First-principles data

When Zr substituting for Sc (site 3 of 3) in Sc3InN4 in Cmmm (1 in 12) is calculated with PET-MAD-S 1.6 (machine-learned potential), the substitution energy is 0.09 eV.
When O substituting for Se (site 6 of 6) in Hf4SSe6Te in P3m1 (1 in 24) is calculated with rVV10 (remark: doubtful), the density of states within about 0.4 eV of the Fermi level is 0.162 states/eV per atom.
When a substitutional Al impurity at the Ge site (site 9 of 11) in SnGe11 in #1 (1 in 33) is calculated with GFN1-xTB (tight binding), the density of states within about 0.4 eV of the Fermi level is 0.149 states/eV per atom.
We ran HSE06 on Ca2Cu4GaSi3 in #115 and found that its density of states within about 0.4 eV of the Fermi level is 0.338 states/eV per atom.
When the Li3TaO4(010) surface in #12 (6.1 Å film) is calculated with r2SCAN+D3(BJ)-ATM, the calculated smallest direct gap is 4.897 eV. As measured, bulk Li3TaO4 (alloy, Fm-3m) has a smallest direct gap of 4.95 eV (diffuse reflectance).
We ran MVS on the (11-20) surface of RbHS in R3m (12.9 Å film) and found that its ionization energy is 4.94 eV.
We ran OFR2 on a (100) film of SrZn2Al2 (about 8 Å thick (on the ordered crystal's own axes)) (remark: doubtful) and found that its density of states within about 0.2 eV of the Fermi level is 0.470 states/eV per atom.
We ran r2SCAN on Mg6Te5Se in #12 and found that its elastic Debye temperature is 306.5 K.
When a substitutional H impurity at the O site (site 4 of 5) in Sr2Ta2O7 in #63 (1 in 28) is calculated with HSE06, the substitution energy is 5.30 eV.
When Al2NP in #8 is calculated with r2SCAN, the mean electron effective mass is 0.41 m_e.
We ran r2SCAN on the MgLaZn(10-10) surface in #189 (6.4 Å film) (remark: doubtful) and found that its density of states within about 0.2 eV of the Fermi level is 0.996 states/eV per atom.
We ran HSEsol on Nb14PtSn in #65 and found that its density of states within about 0.4 eV of the Fermi level is 0.801 states/eV per atom.